DFT results

* Ti2SnS5Se (P3m1): rVV10 (remark: without LO-TO splitting) highest-frequency Γ mode without LO–TO splitting 356 cm^-1
* Ra2ZnTeO6 (Fm-3m): PET-MAD-S 1.6 (machine-learned potential) G_Hill 58.45 GPa, aggregate Young's modulus Y (VRH) 148.8 GPa, elastic stiffness constant C11 149.7 GPa, elastic stiffness constant C12 89.27 GPa, elastic stiffness constant C44 90.69 GPa, νH 0.273
* CuHg2AlTe4 (Cm): MACE-MPA-0 (machine-learned potential) (remark: without LO-TO splitting) highest-frequency Γ mode without LO–TO splitting 269 cm^-1
* BaPdInGa (R3m): r2SCAN lattice constant a 4.513 Å, c-axis lattice parameter 18.36 Å, crystallographic density Dx 6.589 g/cm^3, avg. NN distance rNN 2.891 Å
* Ga4Al3P7 (R3m), using the Ga4Al3As7 cell parameters: HSE06 computed lowest direct band-gap energy E_dir 2.116 eV
* CdHg4Se2Te3 (R3m): PBE0 computed E_gap 0.4 eV
* HfSnPt2Se8 (P2/m): rVV10 (remark: doubtful: differences from other cells or methods may come from unequal k-meshes, smearings or other settings) minimum optical phonon frequency ω_min at the Γ point (imaginary modes negative) -61.07 cm^-1
* InSb-IV (Cmcm), +2.4% uniaxial strain along [100]: PBEsol minimum optical phonon frequency ω_min at the Γ point (imaginary modes negative) 17.19 cm^-1
* Al2AsSb (P-4m2), (001) in-plane biaxial strain of -2.4%: SCAN+rVV10 V/N 25 Å³ per atom
* Sc2GaN3 (Cmcm): LDA computed E_gap 0.5 eV
* MnCo2Pb (Fm-3m): HSE06 N(E) within ~0.2 eV of EF 0.371 states/eV per atom, spin polarization near the Fermi level -53.07 %, highest spin magnetic moment among all atomic sites 4.275 Bohr magnetons
* Lu3BiO4Br4 (I4mm): PBEsol effective mass of electrons 0.46 m_e
* Sr2CuAg3Te4 (C222): revTPSS computed E_gap 0.6 eV
* Ag2ZnGeTe4 (I-42m): r2SCAN minimum optical phonon frequency ω_min at the Γ point (imaginary modes negative) 33.68 cm^-1
* Be2TeSe (Cmmm): HLE16 mean electronic dielectric constant ε∞ 5.418, orientationally averaged refractive index in the long-wavelength limit 2.328
* CaTe (calcium telluride) (Pmmn): PBEsol V/N 46 Å³ per atom; vs experiment: CaTe (Fm-3m): volume 31.93 Å³/atom (diffraction)
* FePtAl2 (P4/mmm): LDA N(E) within ~0.2 eV of EF 0.237 states/eV per atom, average Fermi velocity 5.291 10⁵ m/s
* CuRh3 (P4/mmm): r2SCAN V/N 13 Å³ per atom
* RbMgTlF4 (I4mm): HSE12 computed E_gap 5.7 eV
* BaSn2O3 (Imma): HSE06 computed lowest direct band-gap energy E_dir 1.489 eV
* La3Te2S (P-3m1): PBEsol heat of formation -1.8 eV per atom
* LuNi4Ga (F-43m): HSE12s computed E_gap 0.0 eV
* Mg3Cu4Al (P4/mmm): BLYP N(E) within ~0.2 eV of EF 0.269 states/eV per atom
* Ti4PtPd (P4/mmm): AM05 N(E) within ~0.2 eV of EF 0.604 states/eV per atom
* LaZr3 (P4/mmm): PBEsol (remark: doubtful) basal-plane Drude plasma energy ħω_p 5.618 eV
* CuPd3 (I4/mmm): r2SCAN (remark: without LO-TO splitting) highest-frequency Γ mode without LO–TO splitting 225 cm^-1
* Mg5S3Se2 (Cm), (001) in-plane biaxial strain of +1.2%: LDA V/N 23 Å³ per atom
* LuNi4Au (F-43m), using the HfNi4Au cell parameters: HSE06 N(E) within ~0.2 eV of EF 0.459 states/eV per atom
* Sc2O2Se (P-3m1): LC-ωPBE computed lowest direct band-gap energy E_dir 7.627 eV
* Nb3Mo3Al2C4 (P3m1): PET-MAD-S 1.6 (machine-learned potential) minimum optical phonon frequency ω_min at the Γ point (imaginary modes negative) 62.50 cm^-1
* LuAuOS (Cmme): r2SCAN V/N 17 Å³ per atom
* HfTaNbIr (F-43m): PBEsol θD^el 305.4 K